Simulation summary

cubic BaZrO3 by DFT (PBE) => calculated VBM–CBM gap 3.24 eV [experimental value: band gap 5.0 eV (perovskite, powder, optical spectroscopy)]
spinel MgRh2O4 (Fd-3m) by DFT (PBE) (remark: doubtful: it includes the strain energy of another functional's geometry) => enthalpy of formation -1.20 eV per atom
MgCd2ZnS4 (Pmmm) by DFT (PBE) (remark: doubtful: the gap is so narrow that the bands may be inverted) => average electron effective mass 0.22 m0
SnWS3Se, free-standing 2D crystal by DFT (r2SCAN) (remark: doubtful) => E_vac − EF 5.64 eV
HfSO5 (Pnma) by PBE0 => calculated min. direct gap 6.523 eV
pyrochlore Lu2Hf2O7 (Fd-3m) by DFT (PBE) => mean atomic volume 12.7 Å³ per atom
AgSn (Pmmn) by revPBE => DOS within ~0.2 eV of EF 0.390 states/eV per atom, average band velocity magnitude at EF 9.311 10⁵ m/s
In2Ga3Al3N8 (Pm) by PET-OMat-S (machine-learned potential) => enthalpy of formation -0.66 eV per atom
Li2PNO2 (Cmc21), (010) in-plane biaxial strain of +3% by DFT (r2SCAN) (remark: doubtful) => hole eff. mass (directional harmonic avg.) 7.683 m0
LuYSc2O6 (Imm2) by MACE-MPA-0 (machine-learned potential) => mean atomic volume 12.7 Å³ per atom
Al4TeSeS2 (P3m1) by r2SCAN+D4 => mean atomic volume 24.9 Å³ per atom
HfO2 (Pca21), -0.5% uniaxial strain parallel to [100] by HSE06@PBE => calculated min. direct gap 6.530 eV [experimental value: unstrained HfO2 (monoclinic, P21/c): smallest direct gap 5.61 eV (powder, 300 K, diffuse reflectance)]
LaYNb2O8 (I-4) by AM05 (remark: doubtful) => average electron effective mass 3.25 m0
HfTi2VO8 (Pmmm), +2% uniaxial strain parallel to [001] by DFT (PBE) => total magnetic moment per atom 0.08 μ_B/atom
Tl4O3, sheet, -2% biaxial strain in its plane by DFT (LDA) => ionization potential 4.66 eV
B2 ScAg (Pm-3m) by DFT (LDA) => K0 102 GPa
InGaAlSb3 (P3m1), +1% uniaxial strain parallel to [1-100] by PET-MAD-S 1.6+D3(BJ) (machine-learned potential) => E_strained − E_unstrained 0.537 meV atom⁻¹, σ_uniaxial (tensile > 0) 0.612 GPa
AgNiCu2 (R-3m) by EAM (force field) (remark: without LO-TO splitting) => ω_max(Γ) 262 1/cm
SnPb3Se3Te (Pm) by rVV10 => enthalpy of formation -0.49 eV per atom
GaB3N2P2 (Imm2), (010) in-plane biaxial strain of -0.8% by GFN1-xTB (tight binding) => mean atomic volume 14.0 Å³ per atom
In2AlGaP3As (Amm2) by DFT (r2SCAN) => lattice parameter a 4.052 Å, cell length b 8.073 Å, c 11.50 Å, mass density 4.362 g/cm3, nearest-neighbor distance averaged over all atoms 2.437 Å
Ge2PBr, free-standing 2D crystal, uniaxial strain εxx = +2.4%, x ∥ shortest lattice vector by DFT (PBE) => conduction band minimum below the vacuum level 4.61 eV
Cs2KYCl6 (Fm-3m) by DFT (PBEsol) => lowest Γ-point phonon frequency excluding acoustic modes (imaginary reported as negative) -45.70 1/cm, mean high-frequency relative permittivity 2.665, direction-averaged n(0) 1.632, birefringence (ne − no) 0.000
SnGeSi5C5 (Cm) by vdW-DF-cx => DOS within ~0.4 eV of EF 0.148 states/eV per atom